Calculated properties

Al (R-3m) by r²SCAN => volume 16.0 Å³ per atom [lab value: Al (Fm-3m): volume = 16.41 Å³/atom (diffraction)]
Zr3Sb5 (P-4n2, #118) by r²SCAN => volume 24.1 Å³ per atom
Ag12Ba2Sb7 (P-3, #147) by r²SCAN => volume 23.9 Å³ per atom
Al4CrZr (Pmma, #51) by r²SCAN => volume 16.8 Å³ per atom
KLiBaZnF6 (F-43m) by r²SCAN => volume 13.0 Å³ per atom
IrRhNi (I4mm, #107) by r²SCAN => volume 12.9 Å³ per atom
Ca7KSi3O12F3 (P31c, #159) by r²SCAN => volume 12.8 Å³ per atom [lab value: volume = 12.95 Å³/atom (298 K, diffraction)]
Bi2Hg (I4/mmm, #139) by r2SCAN+rVV10 => volume 31.1 Å³ per atom